Simulation summary

Crystal & Space group & Theory & Result & measured \\
\hline
ZrCoCu2 & Fmmm & SevenNet-l3i5 (machine-learned potential) & Hill shear modulus 28.88 GPa; Hill Young's modulus EH 81.40 GPa; elastic tensor component C11 161.7 GPa; elastic tensor component C12 155.2 GPa; elastic tensor component C13 121.7 GPa; elastic tensor component C33 229.7 GPa & - \\
Cu1 In1 S2 Se1 Sr1 & Cmc21 & PET-OMat-S (machine-learned potential) & Hill shear modulus 16.66 GPa; Hill Young's modulus EH 44.37 GPa; largest normal-mode wavenumber at the simulation cell's Brillouin-zone center 253.3 cm⁻¹; ΔE_mix vs. Cmcm SrCuInS3 and Cmcm SrCuInSe3 -4.581 meV/atom; Poisson's ratio (Voigt–Reuss–Hill average) 0.332; longitudinal wave speed cL in a polycrystal 3.597 km/s & - \\
stishovite (silicon(IV) oxide) & P42/mnm & DFT-PBEsol & Hill shear modulus 211.5 GPa; Hill Young's modulus EH 511.9 GPa; elastic tensor component C11 424.8 GPa; elastic tensor component C12 200.2 GPa; elastic tensor component C13 184.5 GPa; elastic tensor component C33 716.3 GPa & shear modulus 220 GPa (ultrasonic sound velocities), Young's modulus 536.2 GPa (stishovite), C11 453 GPa (stishovite (rutile structure), 298 K), C12 199 GPa (single crystal, Brillouin scattering), C13 203 GPa (stishovite (rutile structure), 298 K), C33 775 GPa (stishovite, Brillouin scattering) \\
Os1 P12 Ru2 & P1 & PET-OMAD-S (machine-learned potential) & Hill shear modulus 94.30 GPa; Hill Young's modulus EH 234.9 GPa; largest normal-mode wavenumber at the simulation cell's Brillouin-zone center 520.1 cm⁻¹; ΔE_mix vs. P-1 OsP4 and P-1 RuP4 0.077 meV/atom; Poisson's ratio (Voigt–Reuss–Hill average) 0.245; longitudinal wave speed cL in a polycrystal 7.124 km/s & - \\
Pb5 S2 Se1 Te2 & C2/m & DFT-PBEsol & Hill shear modulus 28.49 GPa; Hill Young's modulus EH 72.07 GPa; Poisson's ratio (Voigt–Reuss–Hill average) 0.265; longitudinal wave speed cL in a polycrystal 3.300 km/s; polycrystalline shear wave velocity 1.867 km/s & - \\
At6 Rb2 Te1 & I4/m & DFT-PBEsol & Hill shear modulus 4.20 GPa; Hill Young's modulus EH 11.44 GPa; elastic tensor component C11 24.78 GPa; elastic tensor component C12 6.06 GPa; elastic tensor component C13 10.30 GPa & - \\
WAu4 & I4/m & EAM (force field) & Hill shear modulus 28.40 GPa; Hill Young's modulus EH 80.44 GPa; elastic tensor component C11 190.9 GPa; elastic tensor component C12 142.9 GPa; elastic tensor component C13 148.9 GPa; elastic tensor component C33 178.9 GPa & - \\
Cu4 Ni3 & R3m & PET-OMat-S (machine-learned potential) & Hill shear modulus 69.74 GPa; Hill Young's modulus EH 183.9 GPa; elastic tensor component C11 292.8 GPa; elastic tensor component C12 119.5 GPa; elastic tensor component C13 99.24 GPa; elastic tensor component C33 301.8 GPa & - \\